r²SCAN run on YOs2C2 [P-3m1] finished: volume per atom = 13.3 Å^3/atom
GGA-PBE run on Y6NiI10 [P-1] finished: volume per atom = 38.7 Å^3/atom; vs measured: volume 36.06 Å³/atom (293 K, diffraction)
r²SCAN run on LiMoO2 [C2/c] finished: volume per atom = 9.1 Å^3/atom
r2SCAN+rVV10 run on YInSe2 [R-3m] finished: volume per atom = 28.0 Å^3/atom
r²SCAN run on Li2Cu3SiP [Cmcm] finished: volume per atom = 14.1 Å^3/atom
r2SCAN+U+rVV10 run on ordered W0.5Mo0.5Cl3 [P-31m] finished: volume per atom = 25.4 Å^3/atom
GGA-PBE run on LaYAl2O6 [Pmn21] finished: volume per atom = 10.9 Å^3/atom
r²SCAN run on NaHf2N3 [I4/mmm] finished: volume per atom = 14.9 Å^3/atom
r2SCAN+rVV10 run on ordered Hg0.5Zn0.5S [I-42d] finished: volume per atom = 22.2 Å^3/atom
r²SCAN run on YNi3B2 [P6/mmm] finished: volume per atom = 11.0 Å^3/atom
r²SCAN run on kesterite Cu2MgSnS4 finished: volume per atom = 20.6 Å^3/atom
r2SCAN+U run on Mn2SnCl6 [Pnnm] finished: volume per atom = 25.2 Å^3/atom